{"compound": "Cu₅Mo", "space_group": "Cm, no. 8", "method": "LDA", "density [g/cm³]": 9.767, "mean distance to the nearest neighbour [Å]": 2.472, "lattice constant a [Å]": 9.667, "lattice constant b [Å]": 2.492, "lattice constant c [Å]": 6.074, "β of the conventional cell [°]": 106.0}
{"compound": "InTi", "space_group": "P6̄m2, no. 187", "method": "PBE", "density [g/cm³]": 6.700, "mean distance to the nearest neighbour [Å]": 3.013, "lattice constant a [Å]": 3.099, "lattice constant c [Å]": 4.848, "shortest distance from In to another atom [Å]": 3.013}
{"compound": "ordered SnS₁.₅Se₀.₅", "space_group": "P3̄m1, no. 164", "method": "r2SCAN+D3(BJ)", "density [g/cm³]": 4.862, "mean distance to the nearest neighbour [Å]": 2.639, "lattice constant a [Å]": 3.616, "lattice constant c [Å]": 24.89, "mean distance from the Sn site to its 6 nearest neighbours [Å]": 2.648}
{"compound": "ordered Hg₀.₅Zn₀.₅Te", "space_group": "R3m, no. 160", "method": "PBE", "density [g/cm³]": 6.531, "mean distance to the nearest neighbour [Å]": 2.746, "lattice constant a [Å]": 4.537, "lattice constant c [Å]": 44.60, "mean distance from the Te site to its 4 nearest neighbours [Å]": 2.784}
{"compound": "Ge₂N₄Sn", "space_group": "P2₁/m, no. 11", "method": "PBEsol", "density [g/cm³]": 5.535, "mean distance to the nearest neighbour [Å]": 1.865, "lattice constant a [Å]": 8.263, "lattice constant b [Å]": 3.188, "lattice constant c [Å]": 8.334, "β of the conventional cell [°]": 119.0}
{"compound": "Ag₆AlPb", "space_group": "Pmm2, no. 25", "method": "PBE", "density [g/cm³]": 9.625, "mean distance to the nearest neighbour [Å]": 2.895, "lattice constant a [Å]": 4.740, "lattice constant b [Å]": 6.211, "lattice constant c [Å]": 5.166, "mean distance from the Pb site to its 12 nearest neighbours [Å]": 3.060}
{"compound": "ordered InTe₀.₂₅Se₀.₅S₀.₂₅", "space_group": "P3m1, no. 156", "system": "P3m1 ordering, 12% unlike pairs", "method": "PBE+D3(BJ)", "density [g/cm³]": 5.382, "mean distance to the nearest neighbour [Å]": 2.677, "lattice constant a [Å]": 4.065, "lattice constant c [Å]": 33.49}
{"compound": "Ge2As2Te5", "space_group": "P-3m1", "system": "P-3m1 order with 43% unlike pairs", "measured": "Ge2As2Te5 (trigonal, P-3m1): density = 6.3 g/cm³ (X-ray density)", "method": "rVV10", "density [g/cm³]": 5.878, "mean distance to the nearest neighbour [Å]": 2.921, "lattice constant a [Å]": 4.207, "lattice constant c [Å]": 34.40}
{"compound": "O₈Si₃Ti", "space_group": "I4̄2d, no. 122", "system": "I212121 ordering", "method": "r2SCAN", "density [g/cm³]": 1.956, "mean distance to the nearest neighbour [Å]": 1.624, "lattice constant a [Å]": 7.604, "lattice constant c [Å]": 15.28}
{"compound": "NbS₂Te₂W", "space_group": "P3m1, no. 156", "method": "PBE+D3(BJ)", "density [g/cm³]": 7.777, "mean distance to the nearest neighbour [Å]": 2.548, "lattice constant a [Å]": 3.393, "lattice constant c [Å]": 12.77, "mean distance from the Nb site to its 3 nearest neighbours [Å]": 2.452}
{"compound": "HfSSe₃V", "space_group": "Pm, no. 6", "method": "PBE+D3(BJ)", "density [g/cm³]": 6.610, "mean distance to the nearest neighbour [Å]": 2.484, "lattice constant a [Å]": 5.881, "lattice constant b [Å]": 3.499, "lattice constant c [Å]": 6.085, "β of the conventional cell [°]": 90.07}
{"compound": "Fe₂PdPt", "space_group": "P4mm, no. 99", "method": "PBE", "density [g/cm³]": 12.35, "mean distance to the nearest neighbour [Å]": 2.616, "lattice constant a [Å]": 2.722, "lattice constant c [Å]": 7.499, "mean distance from the Fe site to its 12 nearest neighbours [Å]": 2.651}
{"compound": "Ba₂HfO₆Pb", "space_group": "P4/mmm, no. 123", "method": "PBEsol", "density [g/cm³]": 8.373, "mean distance to the nearest neighbour [Å]": 2.265, "lattice constant a [Å]": 4.220, "lattice constant c [Å]": 8.421, "mean distance from the Hf site to its 6 nearest neighbours [Å]": 2.092}
{"compound": "H₃HgRb", "space_group": "Pm3̄m, no. 221", "method": "PBEsol", "density [g/cm³]": 6.888, "mean distance to the nearest neighbour [Å]": 2.228, "lattice constant a [Å]": 4.115, "mean distance from the Rb site to its 12 nearest neighbours [Å]": 2.910}
{"compound": "antifluorite Na₂S", "space_group": "Fm3̄m, no. 225", "system": "(001) plane strained biaxially by +0.5%", "measured": "unstrained Na2S (Fm-3m): density = 1.856 g/cm³ (293 K)", "method": "PBE", "density [g/cm³]": 1.824, "mean distance to the nearest neighbour [Å]": 2.847, "shortest distance from Na to its first shell of neighbours [Å]": 2.847, "longest distance from Na to its first shell of neighbours [Å]": 2.847, "strain normal to the (001) plane [%]": -0.288}
{"compound": "CoMn₂O₄", "space_group": "Fd3̄m, no. 227", "method": "PBEsol", "remark": "not the ground state; doubtful", "density [g/cm³]": 5.819, "mean distance to the nearest neighbour [Å]": 1.916, "lattice constant a [Å]": 8.100, "mean distance from the Mn site to its 6 nearest neighbours [Å]": 1.941}
{"compound": "C₃Ge₄Si₄Zr₃", "space_group": "R3m, no. 160", "method": "r2SCAN+rVV10", "density [g/cm³]": 4.955, "mean distance to the nearest neighbour [Å]": 2.190, "lattice constant a [Å]": 3.309, "lattice constant c [Å]": 75.57, "mean distance from the Zr site to its first shell of neighbours [Å]": 2.852}
{"compound": "MgPb₃Te₅Zn", "space_group": "Cm, no. 8", "method": "PBEsol", "density [g/cm³]": 7.189, "mean distance to the nearest neighbour [Å]": 2.845, "lattice constant a [Å]": 15.07, "lattice constant b [Å]": 4.439, "lattice constant c [Å]": 11.16, "β of the conventional cell [°]": 123.4}
{"compound": "Cr₂HgS₄", "space_group": "Fd3̄m, no. 227", "system": "[001] axis strained uniaxially by +0.5%", "measured": "unstrained Cr2HgS4 (spinel, Fd-3m): density = 5.32 g/cm³", "method": "PBEsol", "density [g/cm³]": 5.464, "mean distance to the nearest neighbour [Å]": 2.400, "shortest distance from Hg to its first shell of neighbours [Å]": 2.498, "longest distance from Hg to its first shell of neighbours [Å]": 2.498, "mean transverse strain [%]": -0.194}
{"compound": "AlSb", "space_group": "Immm, no. 71", "measured": "AlSb (F-43m): density = 4.3 g/cm³", "method": "PBE", "density [g/cm³]": 5.315, "mean distance to the nearest neighbour [Å]": 2.859, "lattice constant a [Å]": 3.293, "lattice constant b [Å]": 4.936, "lattice constant c [Å]": 5.718, "shortest distance from Al to another atom [Å]": 2.859}
{"compound": "GeHfO₂S", "space_group": "P4/mmm, no. 123", "method": "r2SCAN", "density [g/cm³]": 6.304, "mean distance to the nearest neighbour [Å]": 2.284, "lattice constant a [Å]": 3.999, "lattice constant c [Å]": 5.193, "mean distance from the Ge site to its 12 nearest neighbours [Å]": 3.127}
{"compound": "H₂Li₅P", "space_group": "P4/mmm, no. 123", "method": "PBE+D3(BJ)", "density [g/cm³]": 1.123, "mean distance to the nearest neighbour [Å]": 2.020, "lattice constant a [Å]": 3.863, "lattice constant c [Å]": 6.708, "mean distance from the Li site to its 2 nearest neighbours [Å]": 1.963}
{"compound": "CoPdPt", "space_group": "Imm2, no. 44", "method": "PBEsol", "density [g/cm³]": 14.74, "mean distance to the nearest neighbour [Å]": 2.626, "lattice constant a [Å]": 2.684, "lattice constant b [Å]": 3.724, "mean distance from the Pt site to its 12 nearest neighbours [Å]": 2.677}
{"compound": "As₂Co₂Sr", "space_group": "I4/mmm, no. 139", "measured": "a = 3.947, c = 11.773 Å (ThCr2Si2-type body-centred tetragonal, diffraction)", "method": "PBE", "density [g/cm³]": 6.419, "mean distance to the nearest neighbour [Å]": 2.520, "lattice constant a [Å]": 3.979, "lattice constant c [Å]": 11.61, "mean distance from the Co site to its 4 nearest neighbours [Å]": 2.329}